Computed values

Crystal  Symmetry  Case  lab value  Functional  Result
KTaO3  Pm-3m  -1.2% biaxial strain in the (001) plane  -  GGA-PBEsol  lowest optical phonon at the zone centre (negative if imaginary) -85.55 cm⁻¹
tetragonal Ca$_{2}$ZnAs$_{2}$  I4/mmm  -  -  PET-OMat-S (machine-learned potential)  lowest optical phonon at the zone centre (negative if imaginary) 38.93 cm⁻¹
fluoroperovskite CsCaF$_{3}$  -  -  -  LDA+SOC  mean electron mass 0.44 m_e
cubic Li$_{3}$Sb  -  +1.6% axial strain along [110] at fixed cross-section  -  GLLB-SC  hole mass (harmonic mean over directions) 0.314 m_e
trigonal ordered Hg$_{0.5}$Zn$_{0.5}$S  P3m1  -  -  PET-MAD-S 1.6 (machine-learned potential)  energy of formation -0.59 eV/atom
rock-salt PbSe  -  -  band gap = 0.27 eV (halite)  HSE  calculated band gap 0.73 eV
elpasolite Cs$_{2}$AgSbCl$_{6}$  -  at a pressure of 2 GPa  Cs2AgSbCl6 (Fm-3m) at ambient pressure: volume = 30.32 Å³/atom (213 K, diffraction)  MACE-MPA-0 (machine-learned potential)  volume 30.1 Å³/atom
AlB2-type NbB$_{2}$  P6/mmm  -  -  PET-OMAD-S (machine-learned potential)  volume 9.1 Å³/atom